* Sn3PbTe4 (space group Pm-3m): PBEsol mean atomic volume 33.0 A^3/atom
* cubic ZrSrO3 (space group Pm-3m, no. 221): PBE compression modulus 148 GPa [experimental value: ZrSrO3 (Pnma): bulk modulus = 157 GPa (powder, quoted from McKnight et al. and Knight and Bull)]
* NbN (space group Fm-3m, no. 225): r²SCAN formation energy -1.15 eV per atom [experimental value: NbN (phase not stated): formation enthalpy = -235.1 kJ/mol (298 K)]
* CoPtRu2Si4 (space group Pm, no. 6): PBE formation energy -0.60 eV per atom
* GaInP2 (space group Pmn21, no. 31), -2% uniaxial strain along [100]: HSE06@PBE computed bandgap 1.77 eV [experimental value: unstrained GaInP2 (alloy, F-43m): band gap = 1.9 eV (295 K)]
* Al3InSb2As2 (space group Amm2, no. 38): PBEsol mean atomic volume 27.2 A^3/atom
* Na2Cr2B2O7 (space group P21/m): r²SCAN net magnetization 0.46 μB/atom
* SiO2 (space group I41/amd), -2.4% uniaxial strain along [100]: BKS (force field) (remark: without LO-TO splitting) highest phonon wavenumber at q = 0 (without LO–TO splitting) 1069 cm^-1 [experimental value: unstrained SiO2 (P42/mnm): highest zone-centre phonon = 966.2 cm⁻¹ (Raman)]
* hcp Sc (space group P63/mmc): MACE-MPA-0 (machine-learned potential) (remark: without LO-TO splitting) highest phonon wavenumber at q = 0 (without LO–TO splitting) 224 cm^-1 [experimental value: highest zone-centre phonon = 230.5 cm⁻¹ (inelastic neutron scattering)]
* ilmenite-type MnSnO3: revPBE (remark: doubtful: the gap is so narrow that the bands may be crossed or inverted) computed minimum direct energy gap 0.106 eV
* NbRuSr2O6 (space group P4/mmm, no. 123), +2% uniaxial strain along [110]: PBE net magnetization 0.12 μB/atom
* Y2MnIr2Al9 (space group Cmcm): PBE formation energy -0.69 eV per atom
* TiS2 (space group P63mc): r2SCAN+D3(BJ) density 3.201 g/cm³, average nearest-neighbor distance ⟨dNN⟩ 2.415 Å, lattice parameter along the a axis 3.404 Å, unit cell dimension c 11.58 Å, Ti-site bond length averaged over the 6 nearest neighbours 2.416 Å [experimental value: TiS2 (P-3m1): density = 3.22 g/cm³ (293 K)]
* NbYO4 (space group P21, no. 4), -1% biaxial strain in the (001) plane: GW (G0W0@PBE) computed minimum direct energy gap 4.326 eV [experimental value: unstrained NbYO4 (C2/c): band gap = 4.1 eV]
* Nb3HfO8 (space group Immm, no. 71): MACE-MPA-0 (machine-learned potential) (remark: without LO-TO splitting) highest phonon wavenumber at q = 0 (without LO–TO splitting) 567 cm^-1
* SbGaSe2Te (space group Cm, no. 8), +2% biaxial strain in the (100) plane: PBE+D3(BJ) (remark: doubtful) density of states within about 0.2 eV of the Fermi energy 0.158 states/eV per atom